{"compound": "V2Te9", "space_group": "C2/c", "method": "r2SCAN+D3(BJ)", "volume [Å³ per atom]": 30.8}
{"compound": "ordered Hf2.5Zr1.5PtCu", "space_group": "Cm", "system": "at 1.5 GPa", "method": "GGA-PBEsol", "volume [Å³ per atom]": 18.6}
{"compound": "YRh2B2C", "space_group": "I4/mmm", "system": "at 5 GPa", "method": "TM", "volume [Å³ per atom]": 11.9}
{"compound": "PtAl2 (platinum dialuminide)", "space_group": "I4/mmm", "method": "r²SCAN", "volume [Å³ per atom]": 15.0, "measured": "PtAl2 (Fm-3m): volume = 17.20 Å³/atom (diffraction)"}
{"compound": "Ni3AuSn2", "space_group": "P63/mmc", "system": "-0.75% biaxial strain in the (0001) plane", "method": "r²SCAN", "volume [Å³ per atom]": 16.3}
{"compound": "NiCu6", "space_group": "C2/m", "system": "+1.5% uniaxial strain along [010]", "method": "MEAM (force field)", "volume [Å³ per atom]": 11.7}
{"compound": "Ba2CuCl6", "space_group": "I4/mmm", "method": "SevenNet-0 (machine-learned potential)", "volume [Å³ per atom]": 25.7}
{"compound": "Sr2IrO4 (distrontium iridium tetroxide)", "space_group": "I4/mmm", "method": "r²SCAN", "volume [Å³ per atom]": 14.0, "measured": "Sr2IrO4 (I41/acd): volume = 13.89 Å³/atom (diffraction)"}
{"compound": "HgFe", "space_group": "P4/mmm", "method": "GGA-PBEsol", "remark": "not the ground state", "volume [Å³ per atom]": 15.9}
{"compound": "K2TaAlO6", "space_group": "Fm-3m", "system": "-4.5% uniaxial strain along [001]", "method": "HISS", "volume [Å³ per atom]": 11.5}
{"compound": "SnSb3", "space_group": "R-3m", "method": "PET-MAD-S 1.6 (machine-learned potential)", "volume [Å³ per atom]": 30.9}
{"compound": "ZrSnSSe3", "space_group": "Cm", "system": "+1.6% biaxial strain in the (100) plane", "method": "rVV10", "volume [Å³ per atom]": 26.5}